Calculated properties

Measurements on SrSb2O6 (P-31m) find a band gap of 5.0 eV (powder, optical). PbSb2O6-type strontium metaantimonate was studied in HSE06, where its computed band gap equals 4.88 eV.

The (312) surface of Fe6RhSi in P4/mmm was studied in r2SCAN, where its work function equals 4.23 eV.

Within HSE06, the titanium vanadium oxide TiV2O7 in Pa-3 is found to have a computed least direct gap of 3.52 eV, a density of 2.78 g/cm³ and an energy above competing phases of -42 meV/atom.

S2SbSc4 in Cmcm was studied in r2SCAN, where its shear modulus equals 48 GPa and its Young's modulus equals 122 GPa.

Within Ziman's formula (on r2SCAN's electron-phonon coupling, with PBEsol's spin-orbit correction), Ta3Re intermetallic in Fm-3m is found to have a rise of the phonon-limited resistivity with temperature at 300 K in r2SCAN, with any correction for spin-orbit coupling of 0.360 % per K.

Within HSE06, ordered CdSe0.75S0.25 in Pmn21 is found to have a computed least direct gap of 1.68 eV.

Within r2SCAN, the strontium gallium germanide Sr4Ga3Ge in Amm2 is found to have a density of 4.30 g/cm³, an energy above competing phases of 31 meV/atom, a cohesive energy of 3.01 eV/atom and a states at Fermi level of 0.14 per eV per atom.

The (10-12) face of TbZnAl intermetallic in P63/mmc was studied in r2SCAN, where its surface energy equals 1.11 J/m².

the sodium tin oxide Na2Sn3O7 in Pnma was studied in r2SCAN, where its formation energy equals -1.85 eV per atom.

Within r2SCAN, VCo4Be3 intermetallic in P4/mmm is found to have a shear modulus of 142 GPa and a Young's modulus of 353 GPa.

The (310) face of Ag2HgS4Si in Pna21 was studied in r2SCAN (remark: perhaps lowered by a distortion), where its surface energy equals 0.22 J/m².

the tantalum vanadium oxide Ta9VO25 in I-4 was studied in an optimally tuned hybrid with spin-orbit coupling, where its computed band gap equals 4.63 eV.

Within r2SCAN, Ta2Ni9Cu in C2/m is found to have a shear modulus of 78 GPa and a Young's modulus of 209 GPa.

Ba4RhO6 in I4/mmm was studied in r2SCAN, where its volume equals 17.5 Å³ per atom.

the tungsten silicide WSi in Cmcm was studied in r2SCAN, where its density equals 12.48 g/cm³, its energy above competing phases equals 194 meV/atom, its cohesive energy equals 6.36 eV/atom and its states at Fermi level equals 0.34 per eV per atom.

The (0001) face of Bi2Ge2S5 in P-3m1 was studied in r2SCAN+rVV10, where its surface energy equals 0.14 J/m².

cobalt chromate (CoCrO4) in Cmcm was studied in r2SCAN, where its magnetic moment equals 0.00 μB per atom.

the calcium bismuth oxide CaBiO3 in P21/c was studied in a fit to the RPA's screening (on r2SCAN's bands), where its inverse range of the screening equals 1.31 Å⁻¹.

N3OTi3 in I-43m was studied in linear response in r2SCAN, where its electron-phonon coupling λ equals 0.56.

The (110) face of chalcopyrite GaSb0.5As0.5 was studied in r2SCAN+rVV10, where its ionization energy equals 4.93 eV.

Within r2SCAN, the (021) face of Y5HfIr6 intermetallic in Cmmm is found to have a surface energy of 1.59 J/m².

Within r2SCAN, Cr2Mn3Ga intermetallic in P-3m1 is found to have a ratio of the second-greatest to the greatest of the three principal plasma energies of 0.99, a share of sunlight that a flat surface absorbs of 46 %, a transmittance of daylight through a film 10 nm thick of 39 %, a plasmonic quality −ε1/ε2 at 633 nm of 0.00, a reflectance at 633 nm of 43 % and a contrast of the reflectance between polarisations at 633 nm of 2 points.

Within r2SCAN, the lutetium yttrium oxide LuYO3 in P63/mmc is found to have a magnetic moment of 0.00 μB per atom.

Cd2P4SiSn in I-4 was studied in r2SCAN+rVV10, where its shear modulus equals 36 GPa and its Young's modulus equals 92 GPa.